DFT results

tetragonal Fe2 Pd9 Pt1 (P4/mmm) was studied in EAM (force field), where its volume equals 14.2 Å^3/atom.
Within GGA-PBEsol, rhombohedral Bi1 Li1 Se3 (R-3c) is found to have a volume of 24.1 Å^3/atom.
Within PET-OMat-S (machine-learned potential), monoclinic Ge1 Ni3 Pt1 Si3 (Pm) ((010) biaxial strain, ε = +2.4%) is found to have a volume of 13.5 Å^3/atom.
Within GGA-PBE, silver is found to have a volume of 17.8 Å^3/atom. As measured, it has a volume of 17.06 Å³/atom (diffraction).
orthorhombic Co1 Mn3 Ni4 (Cmmm) was studied in PET-OMat-S (machine-learned potential), where its volume equals 11.8 Å^3/atom.
Within PW91, cubic O6 Pb1 Sn2 Sr1 (Fm-3m) is found to have a volume of 13.9 Å^3/atom.
monoclinic Hf1 Nb2 O8 W1 (C2/m) was studied in PET-OMat-S (machine-learned potential), where its volume equals 12.6 Å^3/atom.
Within PET-MAD-S 1.6+D3(BJ) (machine-learned potential), rhombohedral Ga2 Se1 Te1 (R3m) is found to have a volume of 27.2 Å^3/atom.
orthorhombic lithium manganese silicate (Fmm2) was studied in PET-OMat-S (machine-learned potential), where its volume equals 10.8 Å^3/atom. Experimentally, Li2MnSiO4 (Pmn21) has a volume of 10.52 Å³/atom (295 K, diffraction).
trigonal Au6 S5 Tl4 (P31m) was studied in PW91, where its volume equals 27.9 Å^3/atom.
Within MACE-MPA-0 (machine-learned potential), tetragonal Hf1 O8 Si2 Sn1 (I-4m2) ((001) biaxial strain, ε = -1.5%) is found to have a volume of 10.8 Å^3/atom.
Within PET-OMat-S (machine-learned potential), BaSrO2 (R-3m) (-2.4% biaxial strain in the (11-20) plane) is found to have a volume of 19.2 Å^3/atom.
Within GGA-PBE, InAlAsSb (R3m) is found to have a volume of 29.8 Å^3/atom.
β-quartz silica ((11-20) biaxial strain, ε = -3%) was studied in PET-OMAD-S (machine-learned potential), where its volume equals 13.5 Å^3/atom. In experiments on unstrained SiO2 (P6222), the volume is 13.23 Å³/atom (diffraction).
monoclinic Ag1 Cu1 Ge1 Te3 (Cm) was studied in SevenNet-l3i5 (machine-learned potential), where its volume equals 29.9 Å^3/atom.
Within GGA-PBE, wurtzite ZnSe (P63mc) (at 2 GPa) is found to have a volume of 22.8 Å^3/atom. When ZnSe (P63mc) at ambient pressure is measured, the volume is 22.39 Å³/atom (diffraction).
Within r²SCAN, orthorhombic C4 Nb1 Ta2 Ti1 (Cmmm) is found to have a volume of 10.9 Å^3/atom.
δ-NbNi$_{3}$ was studied in r²SCAN, where its volume equals 12.0 Å^3/atom. Experiment gives it a volume of 12.32 Å³/atom (diffraction).
Within MACE-MPA-0 (machine-learned potential), tetragonal In2 N1 P1 (P-4m2) is found to have a volume of 20.5 Å^3/atom.
trigonal Mn1 Mo1 P2 (P-3m1) was studied in GGA-PBE, where its volume equals 13.6 Å^3/atom.
Within GGA-PBE, monoclinic C5 Ge1 Si4 (Cm) is found to have a volume of 10.8 Å^3/atom.
Within PBE+D3, NaCl-type strontium sulfide ((110) biaxial strain, ε = +3.6%) is found to have a volume of 29.1 Å^3/atom. When unstrained SrS (Fm-3m) is measured, the volume is 27.14 Å³/atom (diffraction).
χ-WCo$_{3}$ was studied in PET-OMat-S (machine-learned potential), where its volume equals 11.5 Å^3/atom. Experiment gives it a volume of 11.69 Å³/atom (diffraction).
Within GGA-PBEsol, monoclinic Co2 Ni1 Ru1 Si8 (P2/m) ((001) biaxial strain, ε = -1%) is found to have a volume of 13.0 Å^3/atom.
tetragonal Ga6 La1 Pd1 (P4/mmm) ((110) biaxial strain, ε = -1.2%) was studied in GGA-PBE, where its volume equals 19.4 Å^3/atom.
Within GGA-PBE, FeSi-type OsSi (P213) is found to have a volume of 13.8 Å^3/atom. When it is measured, the volume is 13.22 Å³/atom (diffraction).
orthorhombic O5 Ti1 W1 (Pmn2$_{1}$) was studied in MACE-MPA-0 (machine-learned potential), where its volume equals 13.7 Å^3/atom.
orthorhombic Cd1 Mn4 O8 Zn1 (F222) ((001) biaxial strain, ε = +3%) was studied in GGA-PBEsol, where its volume equals 11.3 Å^3/atom.
Within GGA-PBE, tetragonal Cl6 K1 P1 Sn2 (P4/mmm) is found to have a volume of 32.8 Å^3/atom.
Within GGA-PBE, Ge3Si3N8 (C2) is found to have a volume of 10.6 Å^3/atom.
Within DFT-LDA, SiGe (Pmma) is found to have a volume of 21.1 Å^3/atom.
Within GGA-PBE, tetragonal niobium phosphide (I4$_{1}$md) is found to have a volume of 16.0 Å^3/atom.